Calculated properties

crystal, space group, case, functional, remark, result, experimental value
CoAgCuBr4, "I-4, tetragonal", -1.5% axial strain in the [110] direction, CHGNet 0.3.0 (machine-learned potential), -, atomic volume 28.8 A^3/atom, -
Zr2AuB2, Cmmm, -, PBEsol, without LO-TO splitting, top zone-centre optical mode 918 cm^-1, -
BaRh2As, R-3m, -, r²SCAN, doubtful, product of resistivity and electron mean free path along the c direction 49.77 10⁻¹⁶ Ω m², -
Zn3HgS2Te2, "R3m, rhombohedral", -, r²SCAN, -, minimum optical phonon frequency ω_min at the Γ point (imaginary modes negative) 18.81 cm^-1, -
anhydrite (calcium sulphate), "Cmcm, orthorhombic", +1.6% axial strain in the [100] direction, r²SCAN, -, a-axis lattice constant 7.118 Å; b 6.181 Å; c-axis lattice parameter 7.009 Å; density ρ 2.933 g/cm³; average distance from each atom to its closest neighbor 1.624 Å; minimum first-shell distance around S 1.479 Å, "CaSO4 (Cmcm): a = 6.992, b = 6.24, c = 6.999 Å (diffraction, on the paper's own axes); unstrained CaSO4 (anhydrite, Cmcm): density = 2.9 g/cm³"
PtRuP, "F-43m, cubic", -, SOGGA, -, atomic volume 14.1 A^3/atom, -
Rh9V2Ti, "P-3m1, trigonal", -, MS-PBEl, -, atomic volume 13.6 A^3/atom, -
ZnBe2Se3, "Cc, monoclinic", under biaxial strain of +3.6% in the (001) plane, r²SCAN, -, atomic volume 20.0 A^3/atom, -
Ba2Ca2As2O, I4/mmm, -, PBEsol, without LO-TO splitting, top zone-centre optical mode 325 cm^-1, -
Al4GaInP6, "P3m1, trigonal", under biaxial strain of -2% in the (0001) plane, r²SCAN, -, atomic volume 20.7 A^3/atom, -
Zr2N2Te, "P6_3/mmc, hexagonal", under biaxial strain of -1% in the (0001) plane, r²SCAN, -, perpendicular strain ε⊥ along the (0001) normal 0.738 %, -
ThCdNAs, R-3m, -0.75% uniaxial strain along [11-20], PBEsol, -, minimum optical phonon frequency ω_min at the Γ point (imaginary modes negative) 62.20 cm^-1, -
RhLaSiN, "P4/nmm, tetragonal", -, PBEsol, -, electron-phonon resistivity at 300 K 35.9 uOhm cm, -
HfGeO4, I41/amd, -, PBEsol, -, "minimum optical phonon frequency ω_min at the Γ point (imaginary modes negative) 105.0 cm^-1; direction-averaged optical dielectric constant 4.350; directionally averaged lattice thermal conductivity κL at 300 K 12.85 W/(m K); lattice thermal conductivity perpendicular to the c axis at 300 K 12.21 W/(m K); κph ∥ c at 300 K 14.13 W/(m K); mean phonon thermal conductivity κph at 300 K, excluding phonon-isotope scattering 12.94 W/(m K)", -
CoWF6, R-3, on the lattice of MnWF6, r²SCAN, doubtful: it relaxed to a cell whose proportions differ from the given one's by over 8%, minimum optical phonon frequency ω_min at the Γ point (imaginary modes negative) -455.6 cm^-1, -
RuTa3, "P4/mmm, tetragonal", -, TPSS, -, DOS within ~0.2 eV of EF 0.426 states/eV per atom; mean Fermi velocity ⟨vF⟩ 5.648 10⁵ m/s, -
scheelite-type BaWO4, I41/a, -, HSE06, -, calculated minimum direct band gap 6.465 eV, -
YHfCu4, P4/mmm, -, WC, -, DOS within ~0.2 eV of EF 0.442 states/eV per atom, -
K2MgSnS4, I-42m, -, LDA, -, direction-averaged optical dielectric constant 4.595; orientationally averaged refractive index in the long-wavelength limit 2.144; birefringence (ne − no) 0.158, -
BiMg2Ag3O6, "C2/m, monoclinic", -, PBEsol, -, minimum optical phonon frequency ω_min at the Γ point (imaginary modes negative) 68.85 cm^-1, -
ZnSr2BaTe4, "P2/m, monoclinic", -, HSE06, -, calculated energy band gap 1.21 eV, -
Cu2TiY, "P4/mmm, tetragonal", -, r²SCAN, -, "DOS within ~0.2 eV of EF 0.869 states/eV per atom; mean Fermi velocity ⟨vF⟩ 2.988 10⁵ m/s; spin polarisation in the vicinity of the Fermi level 36.32 %; maximum atom-resolved spin moment 0.522 μB; orientationally averaged unscreened plasma frequency 4.107 eV; bare in-plane plasma frequency ωp,ab 4.485 eV", -
InNaCs2Br5Cl, "I4mm, tetragonal", -, HSE06, doubtful: it includes the strain energy of another functional's geometry, alloy formation enthalpy from the Fm-3m parent compounds Cs2NaInCl6 and Cs2NaInBr6 2.041 meV per atom, -
GaSc3O, "Pm-3m, cubic", -, r²SCAN, -, λ 0.370; average distance an electron travels between collisions at 300 K 4.627 nm, -